Calculated properties

B2 NiMn | DFT (LDA) | volume: 11.3 Å³ per atom [measured: volume 13.23 Å³/atom (diffraction)]
CrB-type NbB, (001)-plane biaxial strain: +0.75% | rSCAN | volume: 11.5 Å³ per atom [measured: unstrained NbB (Cmcm): volume 11.39 Å³/atom (diffraction)]
YSc₅AlN₇ [R3m, rhombohedral] | DFT-PBEsol | volume: 11.2 Å³ per atom
HfAu₅Zn₄ [P4/mmm, tetragonal], (001)-plane biaxial strain: -1% | MACE-MPA-0 (machine-learned potential) | volume: 16.8 Å³ per atom
Nb₃Al₂Mo₃ [Immm, orthorhombic] | DFT (r2SCAN) | volume: 16.4 Å³ per atom
ZrTiNbSb [I4/mmm, tetragonal] | SevenNet-l3i5 (machine-learned potential) | volume: 20.1 Å³ per atom
LiCd₂GaTe₄ [I4̄, tetragonal] | DFT-PBEsol | volume: 31.5 Å³ per atom
Sc₂O₃ [R3̄c, rhombohedral] | DFT-PBEsol | volume: 11.6 Å³ per atom [measured: Sc2O3 (Ia-3): volume 11.96 Å³/atom (diffraction)]
RbKCl₂F₁₂ [R3̄, rhombohedral], (112̄0)-plane biaxial strain: +1% | PET-OMat-S (machine-learned potential) | volume: 16.2 Å³ per atom
Sr₂LaFe₃O₉ [P3̄m1, trigonal], (0001)-plane biaxial strain: +1% | DFT-PBEsol | volume: 11.1 Å³ per atom
La₄Zn₄SiGe₃ [C2, monoclinic] | DFT (r2SCAN) | volume: 22.9 Å³ per atom
NaHg [Pmma], at 4 GPa, started as Pmma | DFT (LDA) | volume: 19.9 Å³ per atom [measured: NaHg (Cmcm) at ambient pressure: volume 25.26 Å³/atom (diffraction)]
PbSi8C [R3m] | DFT-PBEsol | volume: 19.5 Å³ per atom
La₃RhS₂ [I4/mmm, tetragonal] | hybrid DFT (HSE06) | volume: 25.8 Å³ per atom
AuSnBi [R-3m] | HSE06+D3(BJ) | volume: 25.7 Å³ per atom
InAlZnO4 [R3m] | DFT (LDA) | volume: 11.0 Å³ per atom